{"formula": "WVS2Se2", "sg": "P-6m2", "xc": "DFT-LDA", "density of states within about 0.2 eV of the Fermi level [states/eV per atom]": 0.529, "largest spin moment on one atom [μB]": 0.005, "spin polarisation near the Fermi level [%]": -5.99}
{"formula": "rock-salt ZrN", "sg": "Fm-3m", "case": "at 2 GPa", "xc": "DFT (PBEsol)", "density of states within about 0.2 eV of the Fermi level [states/eV per atom]": 0.324, "mean Fermi velocity [10⁵ m/s]": 10.41, "Drude plasma energy (mean over directions) [eV]": 9.009, "resistivity times mean free path, ρλ (mean over directions) [10⁻¹⁶ Ω m²]": 6.519, "measured": "ZrN (Fm-3m): plasma energy = 8.08 eV (film, Drude-Lorentz fit to a published dielectric function)"}
{"formula": "Fe2 Pd1 Ru1", "sg": "P4/mmm", "xc": "DFT (PBEsol)", "remark": "not the ground state", "density of states within about 0.2 eV of the Fermi level [states/eV per atom]": 1.096, "mean Fermi velocity [10⁵ m/s]": 2.965, "spin polarisation near the Fermi level [%]": 1.91, "largest spin moment on one atom [μB]": 2.398}
{"formula": "Hg4 In1 Sr2 Tl1", "sg": "R-3m", "case": "uniaxial strain ε = -3.6% along [0001]", "xc": "r2SCAN meta-GGA", "density of states within about 0.2 eV of the Fermi level [states/eV per atom]": 0.429}